Calculated properties

rutile-phase TiO₂ containing 1 Ga and 1 Sb in place of Ti atoms per 8 formula units, stress-free Imm2 phase, lowest-energy configuration sampled, parent rutile axes ordered a ≤ b
functional: r2SCAN+rVV10
remark: not checked against measurements
unit-cell dimension a: 4.594 Å
b-axis lattice constant: 4.594 Å
c-axis length: 2.975 Å
V per formula unit: 31.40 Å3
maximum deviation from 90° of the angles between lattice vectors: 0.2 deg

wurtzite AlN doped with Ca on 6.25% of cation sites and charge-compensated by vacancies on 2.08% of the N sites, zero stress, one Al₄₅Ca₃N₄₇ special quasirandom structure (SQS)
functional: GGA-PBEsol
remark: not checked against measurements
a-axis length: 3.156 Å
unit-cell parameter c: 5.002 Å

wurtzite-phase GaN in which arsenic occupies 8.33% of the anion positions, Ga₄₈N₄₄As₄ supercell, cell shape and volume relaxed to zero stress
functional: r2SCAN+rVV10
remark: not checked against measurements
a-axis length: 3.242 Å
unit-cell parameter c: 5.281 Å

rutile TiO2 with 1 Sn for Ti in 8 formula units, (110) film at -2% biaxial strain, space group C2/m, the ideal rutile cell's axes a ≤ b
functional: LDA
remark: not checked against measurements
unit-cell dimension a: 4.559 Å
b-axis lattice constant: 4.559 Å
c-axis length: 2.894 Å
V per formula unit: 30.06 Å3
maximum deviation from 90° of the angles between lattice vectors: 1.8 deg

polar orthorhombic (Pca2_1) Hf₀.₅Zr₀.₅O₂, Y on 6.25% of cation sites, Sc on 6.25% of cation sites, compensating O vacancies on 3.12% of O sites, zero stress, one Hf₁₄Zr₁₄Y₂Sc₂O₆₂ special quasirandom structure (SQS)
functional: r2SCAN+rVV10
remark: not checked against measurements; the polar phase is strongly distorted
a-axis length: 5.204 Å
b lattice parameter: 5.078 Å
unit-cell parameter c: 5.099 Å

wurtzite Al0.75Sc0.25N with Mg on 4.17% of the cation sites and Zr on 4.17% of the cation sites, stress-free, one quasi-random Al32Sc12Zr2Mg2N48 cell
functional: r2SCAN+rVV10
remark: not checked against measurements
a-axis length: 3.256 Å
unit-cell parameter c: 5.006 Å

wurtzite GaN with Ca on 16.7% of the cation sites and Zr on 16.7% of the cation sites, stress-free, one quasi-random Ga32Ca8Zr8N48 cell
functional: HSE
remark: not checked against measurements
a-axis length: 3.362 Å
unit-cell parameter c: 5.301 Å

180° wall between polar domains on the (112̄0) plane of wurtzite Ga₀.₅₀₀Sc₀.₅₀₀N, armchair inversion domain boundary, single random configuration of 240 sites
functional: r2SCAN+rVV10
unit-cell edge a of a single domain: 3.387 Å
c-axis lattice parameter (single domain): 5.084 Å

anatase TiO₂ supercell of 8 formula units with 4 Ga and 4 Ta substituting for Ti, most stable configuration found, cell and ions fully relaxed, P2/c symmetry, ideal anatase axes (a ≤ b)
functional: r2SCAN+rVV10
remark: not checked against measurements
unit-cell dimension a: 3.817 Å
b-axis lattice constant: 3.817 Å
c-axis length: 9.912 Å
V per formula unit: 36.10 Å3
maximum deviation from 90° of the angles between lattice vectors: 0.1 deg

Ti3AlC2 (space group P63/mmc)
functional: r²SCAN
unit cell dimension a: 3.0691 Å
c-axis length: 18.6337 Å
measured: a = 3.07, c = 18.57 Å (MAX phase)

LiRuIn2 (space group Fm-3m)
functional: r²SCAN
unit cell dimension a: 6.4656 Å
measured: a = 6.439 Å (diffraction)

Ca₃Ag₂Al₇ (space group R3̄m)
functional: r²SCAN
a_hex: 5.609 Å
cell dimension c referred to hexagonal axes: 26.682 Å